HSE06 gives PbZn2Se2Te [P3m1, No. 156] an atomic volume of 29.6 Å^3/atom.
rev-vdW-DF2 gives sulphur [P3_221, No. 154] (uniaxial strain ∥ [0001]: +1.5%) (remark: doubtful: it relaxed to a cell whose proportions differ from the given one's by over 8%) an atomic volume of 23.9 Å^3/atom. Experimentally, unstrained S (Fddd) has a volume of 25.76 Å³/atom (298 K, diffraction).
r2SCAN gives MnFe2Si [P4_2/mmc, No. 131] an atomic volume of 10.8 Å^3/atom. Experiment gives MnFe2Si (Fm-3m) a volume of 10.92 Å³/atom (diffraction).
vdW-DF2 predicts that bromine [I4/mmm, No. 139] has an atomic volume of 32.6 Å^3/atom. In the lab, Br (Cmce) shows a volume of 33.99 Å³/atom (250 K, diffraction).
vdW-DF gives hexagonal strontium nickelate (under 3 GPa pressure) an atomic volume of 12.4 Å^3/atom.
MACE-MPA-0 (machine-learned potential) predicts that K2MgCl2I2 [I4/mmm, No. 139] (under 1.5 GPa pressure) has an atomic volume of 31.1 Å^3/atom.
rVV10 gives IrCo3Ni [Imm2, No. 44] (+2% (010) biaxial strain) an atomic volume of 12.1 Å^3/atom.
r2SCAN+rVV10 predicts that PtSi2O4 [P2_1/c, No. 14] (uniaxial strain ∥ [100]: -1%) has an atomic volume of 10.5 Å^3/atom.